Computed values

[r²SCAN] Ba2GaNbO6 [Fm-3m], ε_biax = +3% in the (111) plane: lattice parameter a = 8.187 Å, ρ = 6.465 g/cm³, nearest-neighbor distance averaged over all atoms = 2.193 Å, shortest Nb–neighbor distance in the first coordination shell = 2.023 Å, longest Nb–X distance (X = first-shell neighbor) = 2.023 Å, lattice strain perpendicular to the (111) planes = -1.506 %
[HSE06] Tl3VSe4 [I-43m], +4.5% biaxial strain in the (111) plane: calculated energy gap = 2.23 eV
[LDA] Ag3BaGe [I4mm]: formation energy from the elements = -0.25 eV atom⁻¹
[LDA] Au3Ta2 [Fmmm]: calculated energy gap = 0.00 eV
[HSE06] BInSb2 [P-4m2] (remark: without LO-TO splitting): highest phonon wavenumber at q = 0 (without LO–TO splitting) = 523 cm^-1
[LAK] As4BeGeMnSi [I-4] (remark: doubtful: it includes the strain energy of another functional's geometry): formation energy from the elements = -0.18 eV atom⁻¹
[vdW-DF-cx] GeS4Zn2 [I-42m] (remark: doubtful: it includes the strain energy of another functional's geometry): formation energy from the elements = -0.69 eV atom⁻¹
[r²SCAN] InPtTi6 [Pm-3]: volume = 16.8 Å³ per atom
[PBEsol] kesterite Cu2GeS4Zn [I-4], ε_biax = +1.5% in the (110) plane: E(ε) − E(0) = 3.966 meV/atom, mean in-plane stress σ∥ (positive = tensile) = 2.303 GPa
[PBEsol] AlIn3O8Zn2 [R-3m]: static k value = 11.7
[TPSS] F6K2Pb [P-3m1] (remark: doubtful: it includes the strain energy of another functional's geometry): formation energy from the elements = -2.41 eV atom⁻¹
[PET-MAD-S 1.6 (machine-learned potential)] B2 FeSi, ε_biax = +1% in the (001) plane (remark: without LO-TO splitting): highest phonon wavenumber at q = 0 (without LO–TO splitting) = 335 cm^-1; vs experiment: unstrained FeSi (cubic B20, P213): highest zone-centre phonon 436 cm⁻¹ (Raman scattering)
[PBEsol] Au4SbSn [P4mm]: formation energy from the elements = -0.05 eV atom⁻¹
[MACE-MPA-0+D3(BJ) (machine-learned potential)] KGaO2 [Pna21], on the lattice of KAlO2 (remark: without LO-TO splitting): highest phonon wavenumber at q = 0 (without LO–TO splitting) = 782 cm^-1
[PBEsol] Al4TaTi3 [C2]: bulk resistivity at room temperature = 122.8 micro-ohm cm
[MACE-MPA-0 (machine-learned potential)] FeMn2V3 [P4/mmm]: formation energy from the elements = -0.27 eV atom⁻¹
[PBEsol] AlAsGa2O7 [Cm]: formation energy from the elements = -1.95 eV atom⁻¹
[PBEsol] KO2Tl [P-3m1] (remark: doubtful): average high-frequency dielectric constant = 4.888, directionally averaged lattice thermal conductivity κL at 300 K = 6.071 W m⁻¹ K⁻¹, lattice thermal conductivity perpendicular to the c axis at 300 K = 6.315 W m⁻¹ K⁻¹, c-axis κ_lat at 300 K = 5.583 W m⁻¹ K⁻¹, direction-averaged lattice contribution to the thermal conductivity at 300 K with every element isotopically pure = 6.088 W m⁻¹ K⁻¹, mean long-wavelength refractive index = 2.211
[vdW-DF3-opt1] Mg3HgZn4Se8 [P3m1] (remark: doubtful: it includes the strain energy of another functional's geometry): formation energy from the elements = -0.80 eV atom⁻¹
[PBEsol+SOC] F6NiPt [R-3] (remark: doubtful: it includes the strain energy of another functional's geometry): formation energy referenced to the R-3c phases of PtF3 and NiF3 = -148.9 meV/atom
[r²SCAN] Mg8SSeTe6 [Pm]: volume = 31.2 Å³ per atom
[r²SCAN+D3(BJ)] Br4Cl2InRbSn [C2] (remark: without LO-TO splitting): highest phonon wavenumber at q = 0 (without LO–TO splitting) = 238 cm^-1
[LDA] PtRu [Pmma], same cell size and shape as RuRh: density of states within about 0.2 eV of the Fermi energy = 1.357 states/eV per atom, average band velocity magnitude at EF = 3.418 10⁵ m/s
[r²SCAN] Ca2SnZn [P4/mmm]: calculated energy gap = 0.00 eV
[PBEsol] Ag2BiBr2I4Tl [P1] (remark: doubtful): harmonic mean of the directional hole effective masses = 1.157 m₀
[PBEsol] AlLaPt [P4/nmm]: lowest zone-center optical phonon frequency (negative if imaginary) = 55.43 cm^-1, basal-plane resistivity due to electron-phonon scattering at 300 K = 43.26 micro-ohm cm, phonon-induced electrical resistivity in the c direction at 300 K = 72.93 micro-ohm cm, total EPC strength λ = 1.056, 300 K electron mean free path = 3.288 nm
[PET-OMat-S+D3(BJ) (machine-learned potential)] BeMg3S2SeTe [Cm], +0.8% strain applied along the [010] axis: volume = 23.2 Å³ per atom
[rev-vdW-DF2] AgGa2PdTi2 [P-6m2], pressure: 12 GPa: density of states within about 0.2 eV of the Fermi energy = 0.690 states/eV per atom
[HSE06] MnRuTaTi [Cmm2]: volume = 14.3 Å³ per atom
[LDA] Al2Ca2S2Se3 [P-3m1]: formation energy from the elements = -1.51 eV atom⁻¹
[r²SCAN] AgLiRh4 [Pmmm], shear strain of +1.2% between the [010] and [001] directions: lowest zone-center optical phonon frequency (negative if imaginary) = 73.62 cm^-1
[TASK] Cu2S2Se2SnZn [Fmm2]: calculated energy gap = 0.49 eV